First-principles data

Within PBEsol, the (10-10) surface of BaMnP2Se8 in P-3 (10.5 Å film) is found to have a largest spin moment on one atom of 2.716 μB.
V4SbSe8(001) surface in F-43m (10.2 Å slab) was studied in HISS, where its largest spin moment on one atom equals 2.078 μB.
Within HSE06, barium hexafluororhodate(IV) in R-3m is found to have a largest spin moment on one atom of 0.752 μB.
Within HISS, double perovskite La2NiRuO6(010) surface (11.3 Å slab) is found to have a largest spin moment on one atom of 1.756 μB.
Mn2GeI6 in P-31m was studied in r2SCAN (remark: not the ground state), where its largest spin moment on one atom equals 4.630 μB.
Within PBEsol+U, Sr2ZrMnO6 in Fm-3m (remark: not the ground state) is found to have a largest spin moment on one atom of 3.007 μB.
Within r²SCAN+rVV10, the (001) surface of MnTiF6 in Fm-3m (4.0 Å film) is found to have a largest spin moment on one atom of 4.315 μB.
Co3Al2B2(100) surface in Cmmm (5.8 Å slab) was studied in r2SCAN, where its largest spin moment on one atom equals 1.659 μB.
A two-dimensional (2D) nanosheet of CdI2-type vanadium(II) bromide (2 ML) was studied in LDA (VWN) (remark: not the ground state), where its largest spin moment on one atom equals 2.598 μB.
MnNi2Zn(100) surface in I4/mmm (3.7 Å slab) was studied in HSE12s, where its largest spin moment on one atom equals 4.339 μB.
Na2MoCl4F2 in C2/m was studied in r2SCAN, where its largest spin moment on one atom equals 1.694 μB.
Within r2SCAN, Ba2PrSbO6 in R-3 is found to have a largest spin moment on one atom of 1.895 μB.
Sc3VO6 in R-3 was studied in r2SCAN, where its largest spin moment on one atom equals 1.628 μB.
Within PBEsol, W_Cu (site 2 of 2) in kesterite-type Cu2ZnGeTe4 (sublattice concentration 1/8) is found to have a largest spin moment on one atom of 0.629 μB.
YMn3Al2Ga2O12 in C2/m was studied in mTASK (remark: not the ground state), where its largest spin moment on one atom equals 3.966 μB.
BaFe2P2O8 in R-3 was studied in vdW-DF-cx, where its largest spin moment on one atom equals 3.558 μB. In experiments on it, the ordered moment is 5 μB (for Fe, powder neutron diffraction).
A sheet of UO2Br was studied in TASK, where its largest spin moment on one atom equals 1.157 μB.
A neutral W vacancy in YWN3 in Cmcm (30-atom cell) was studied in r2SCAN (remark: doubtful), where its largest spin moment on one atom equals 1.476 μB.
Within HSE06, Co2ZnAl3(110) surface in P4/mmm (4.0 Å slab) is found to have a largest spin moment on one atom of 1.616 μB.
CoOsF6(11-20) surface in R-3 (5.2 Å slab) was studied in PBEsol, where its largest spin moment on one atom equals 2.611 μB.
Within mBEEF, the (010) surface of MnB4 in Pnnm (10.7 Å film) is found to have a largest spin moment on one atom of 1.793 μB.
The (11-20) surface of KIrF6 in R-3m (11.4 Å film) was studied in LDA, where its largest spin moment on one atom equals 1.190 μB.
Within r2SCAN, Nb_Bi in monoclinic Ba2BiTaO6 (sublattice concentration 1/4) (remark: doubtful) is found to have a largest spin moment on one atom of 1.012 μB.
Within HSE06, Rb2VCl4Br2 in I4/mmm is found to have a largest spin moment on one atom of 1.053 μB.
Within r²SCAN+rVV10, MoInO4(010) surface in Cmmm (10.2 Å slab) is found to have a largest spin moment on one atom of 0.674 μB.
BaMnAs2O8(100) surface in C2/m (12.1 Å slab) was studied in HSE06 (remark: not the ground state), where its largest spin moment on one atom equals 2.933 μB.
Ta_Mg in magnesium metasilicate ilmenite (sublattice concentration 1/8) was studied in r2SCAN (remark: doubtful), where its largest spin moment on one atom equals 1.443 μB.
A sheet of CoSb2O3Br2 in P-1 (2 layers) was studied in HSE06 (remark: not the ground state), where its largest spin moment on one atom equals 2.691 μB.
Within PBEsol, Cs2InCrI6 in Fm-3m (remark: not the ground state) is found to have a largest spin moment on one atom of 3.069 μB.
NaMg15C24 in Cm was studied in optB86b-vdW (remark: doubtful: the moment doesn't fit the electron count, so bands are partly filled on this k-mesh), where its largest spin moment on one atom equals 0.052 μB.
Within MS1, the (110) surface of Ba2HoTaO6 in Fm-3m (5.9 Å film) is found to have a largest spin moment on one atom of 3.898 μB.
A two-dimensional (2D) nanosheet of ErSeI in Pmmn (1 ML) was studied in HSE06+D3(BJ) (remark: not the ground state), where its largest spin moment on one atom equals 2.998 μB.